Simulation summary

Compound, Space group, Method, Remark, Calculated band gap [eV], experiment
Rb2SnO2, "P-1, #2", G0W0 with spin-orbit coupling, -, 3.2, -
Nd5Ir2Bi, "I4/mcm, #140", DFT-r2SCAN, 4f levels left out, 0.0, -
Ba5Bi2O2, "C2/m, #12", r²SCAN+rVV10, -, 1.2, -
Ca4Zr3IrV8O32, C2, DFT-HSE06, -, 1.9, -
CuAlSeS, "I212121, #24", DFT-HSE06, -, 2.6, -
full-Heusler Rh2MnGe, -, DFT-r2SCAN, -, 0.0, -
BaAg2SnS4, "I222, #23", DD-RSH-CAM with spin-orbit coupling, -, 1.9, "band gap 1.77 eV (powder, UV-Vis-NIR diffuse reflectance)"
Li2ZrBr6, "P-31m, #162", DFT-HSE06, -, 3.8, -
MgZn2Se3, "Cc, #9", G0W0 with spin-orbit coupling, -, 3.1, -
Bi2MgHfO6, R3, G0W0 with spin-orbit coupling, -, 4.1, -
Ca4BiBr5, "C2/m, #12", DFT-HSE06, -, 1.8, -
Cs3InO3, "C2/m, #12", an optimally tuned hybrid with spin-orbit coupling, -, 4.4, -
hübnerite (manganese tungstate), -, DFT-HSE06, -, 3.5, -
CrIn3Al8Sb12, "P1, #1", r²SCAN+rVV10, -, 0.0, -
Pt2SeS, "P-4m2, #115", DD-r²SCANH with spin-orbit coupling, -, 1.0, -
LiMnO2 (lithium manganese(III) oxide), "Pmmn, #59", DFT-HSE06, -, 3.5, -
SrCa3Hf4O12, "Pm, #6", DFT-HSE06, -, 6.1, -
SrNi4O8, R-3m, r²SCAN+U, -, 0.5, -
Lu7Y8ScO16(O2)8, Cm, DFT-r2SCAN, -, 4.3, -
Gd2HgO4, "C2/m, #12", DFT-HSE06, -, 3.7, -
alpha-YSF, P4/nmm, DFT-HSE06, -, 2.3, -
Ga4As3P, "P-43m, #215", DFT-HSE06, -, 1.7, "Ga4As3P (alloy, F-43m): band gap 1.72 eV (film, photoluminescence)"
PN5S3F2, R3m, DD-RSH-CAM, -, 5.4, -
Pd2In2Ga, "P-3m1, #164", DFT-r2SCAN, -, 0.0, -